Simulation summary

1. CuNbNi<sub>6</sub> (space group No. 65): SevenNet-l3i5 (machine-learned potential) volume 11.7 Å³/atom
2. Cr<sub>2</sub>O<sub>6</sub>Sr<sub>3</sub> (space group No. 139): r2SCAN+rVV10 volume 13.5 Å³/atom
3. Ca<sub>2</sub>Se<sub>3</sub> (space group No. 109): SOGGA volume 23.4 Å³/atom
4. ceria (CeO2) (space group Fm-3m), +0.75% uniaxial strain along [001]: PET-OMat-S+D3(BJ) (machine-learned potential) volume 13.4 Å³/atom; vs experiment: unstrained CeO2 (Fm-3m): volume 13.18 Å³/atom (298 K, diffraction)
5. SrSe2 (space group C2/c): PBEsol volume 28.0 Å³/atom
6. ordered Hf<sub>0.5</sub>Zr<sub>0.5</sub>N (space group No. 194): r2SCAN volume 11.9 Å³/atom
7. Pb<sub>2</sub>Sn<sub>2</sub>Te<sub>5</sub>Zn (space group No. 44): HSE12 volume 32.3 Å³/atom
8. BiTiZr (space group No. 139): r2SCAN+SOC volume 22.3 Å³/atom
9. Pd<sub>4</sub>S (space group No. 114), +2.4% uniaxial strain along [100]: PET-OMat-S (machine-learned potential) volume 15.3 Å³/atom
10. Bi<sub>6</sub>Ca<sub>3</sub>Hf<sub>2</sub>Zr (space group No. 12): PBEsol volume 28.8 Å³/atom
11. SrMg4InPd2 (space group Immm): SevenNet-0 (machine-learned potential) volume 23.1 Å³/atom
12. InS<sub>2</sub>Sc (space group No. 166): LDA volume 20.8 Å³/atom
13. CaRh2GaSi (space group I4mm), at 10 GPa: OFR2 volume 15.9 Å³/atom
14. BrCl<sub>5</sub>GeRbTl (space group No. 44): r2SCAN volume 27.8 Å³/atom
15. VTiMo2Te8 (space group Pmm2): rVV10 volume 26.8 Å³/atom
16. Sr2CoZnO2Se2 (space group P3m1): PBEsol (remark: not the ground state) volume 19.6 Å³/atom
17. C<sub>3</sub>S<sub>2</sub> (space group No. 64): rVV10 volume 20.3 Å³/atom
18. CsLiNaS<sub>4</sub>Ta (space group No. 82), at 2 GPa: SCAN0 volume 25.6 Å³/atom
19. Bi<sub>2</sub>O<sub>2</sub>Te (space group No. 139): r2SCAN+D3(BJ) volume 20.0 Å³/atom
20. Ga<sub>6</sub>NP<sub>5</sub> (space group No. 25): PBEsol volume 18.4 Å³/atom
21. Cs<sub>2</sub>Pt (space group No. 225): HSE06 volume 46.6 Å³/atom
22. BeS<sub>4</sub>TeZn<sub>4</sub> (space group No. 160): PBEsol volume 19.8 Å³/atom
23. ordered CdSe<sub>0.6</sub>Te<sub>0.4</sub> (space group No. 44), +1.6% biaxial strain in the (010) plane: bond-order (force field) volume 30.5 Å³/atom
24. ordered Cs<sub>0.5</sub>Rb<sub>0.5</sub>LiSe (space group No. 99): mBEEF volume 28.1 Å³/atom
25. ordered BeSn<sub>0.5</sub>Si<sub>0.5</sub>As<sub>2</sub> (space group No. 82), +0.8% biaxial strain in the (110) plane: HISS volume 20.5 Å³/atom
26. HgLaSi (space group No. 194): r2SCAN volume 24.9 Å³/atom
27. Mn<sub>2</sub>PtW (space group No. 123), -0.8% uniaxial strain along [110]: PBEsol volume 12.9 Å³/atom
28. SSeTlY (space group No. 187): LDA volume 25.3 Å³/atom
29. BiIn<sub>4</sub>P<sub>2</sub>Sb (space group No. 115): PBEsol+D3 volume 30.2 Å³/atom
30. WMoAl10 (space group P312): r2SCAN volume 15.1 Å³/atom
31. MgO<sub>2</sub>Sn (space group No. 107): r2SCAN volume 17.0 Å³/atom
32. AsN<sub>2</sub>NbTa<sub>2</sub> (space group No. 38): HSE06 volume 12.7 Å³/atom